Calculated properties

- Cu10HfCa [P6/mmm]: DFT-PBEsol DOS within ~0.4 eV of E_F 0.508 states/eV per atom
- metallic silver: GFN1-xTB (tight binding) volume per atom 19 Å^3/atom; vs experiment: volume 16.87 Å³/atom (diffraction)
- marcasite FeTe2 [Pnnm]: DFT-r2SCAN calculated energy band gap 0.4 eV; vs experiment: band gap 0.92 eV (thermal gap)
- NbMg14Na [P-6m2]: DFT-PBEsol calculated energy band gap 0.0 eV
- SnZr2HfO8 [Pmm2], lattice parameters set to HfZr2TiO8 values: DFT-PBE mean NN distance 2.053 angstrom, average Sn-site bond length (4 nearest neighbors) 2.056 angstrom
- NbTaLu2O8 [P2], (010) biaxial strain, ε = -1.2%: DFT-PBE (remark: doubtful) electron effective mass 3.52 m₀
- PtHfS2Se2, ultrathin sheet: HSE03 calculated lowest direct bandgap 1.497 eV
- Co4ScSi [P-6m2], (0001) biaxial strain, ε = -2.4%: DFT-PBE cell length a 4.771 angstrom, length of lattice vector c 3.859 angstrom, theoretical density 6.741 g cm⁻³, mean NN distance 2.434 angstrom, d_min(Co–first shell) 2.370 angstrom, maximum distance from Co to its first-shell neighbors 2.387 angstrom
- Al3In2NSb4 [R3m]: DFT-PBEsol DOS within ~0.2 eV of E_F 0.157 states/eV per atom
- InPO3 [R3m]: rev-vdW-DF2 volume per atom 12 Å^3/atom
- PdNiGe2 [Pmn21], -0.5% uniaxial strain along [100]: DFT-PBEsol volume per atom 15 Å^3/atom
- Pb3GeS4 [Cm], at p = 3 GPa: rev-vdW-DF2 electron effective mass 0.34 m₀
- Ti2HfBa3O9 [Amm2]: DFT-r2SCAN E_f -3.6 eV/atom
- HfN [P63/mmc], +2.4% uniaxial strain along [0001]: DFT-r2SCAN DOS within ~0.2 eV of E_F 0.275 states/eV per atom, strain energy per atom 10.97 meV/atom, applied uniaxial stress (σ > 0 for tension) 12.62 GPa
- Zn3MgO4 [Cm], +1% axial strain in the [001] direction: DFT-PBEsol volume per atom 12 Å^3/atom
- Nb2TaN3 [P2/m]: PET-OMat-S (machine-learned potential) volume per atom 11 Å^3/atom
- cubic zirconium(III) nitride: DFT (LDA) DOS within ~0.2 eV of E_F 0.317 states/eV per atom, mean magnitude of the group velocity on the Fermi surface 10.66 10⁵ m/s, VRH shear modulus G 166.4 GPa, modulus of elasticity (Hill average) 417.3 GPa, single-crystal elastic constant C11 617.7 GPa, single-crystal elastic constant C12 114.6 GPa; vs experiment: shear modulus 159 GPa (NaCl type), Young's modulus 510 GPa (fcc), C11 471 GPa (rock salt), C12 88 GPa (295 K, neutron scattering)
- Zn2Cd2MgS5 [R3m]: PBE+D3(BJ) E_f -0.9 eV/atom
- SnGeSb4Se8 [Cm], +1.5% axial strain in the [100] direction: DFT-PBE volume per atom 29 Å^3/atom
- C3Si5 [Amm2]: DFT-PBEsol volume per atom 12 Å^3/atom
- Ta3Ag [Pm-3m]: DFT-PBE (remark: without LO-TO splitting) maximum zone-center phonon frequency (no LO-TO splitting) 186 cm^-1
- Ga2InAs3 [Imm2]: DFT-PBEsol min. optical phonon freq. at Γ (imag. as negative) 56.82 cm^-1
- OsTiP [P-62m]: DFT-r2SCAN volume per atom 14 Å^3/atom
- MnCoB2 [P21/m]: PW91 DOS within ~0.2 eV of E_F 0.693 states/eV per atom, degree of spin polarisation around E_F -40.43 %, maximum spin magnetic moment on a single atom 1.463 μB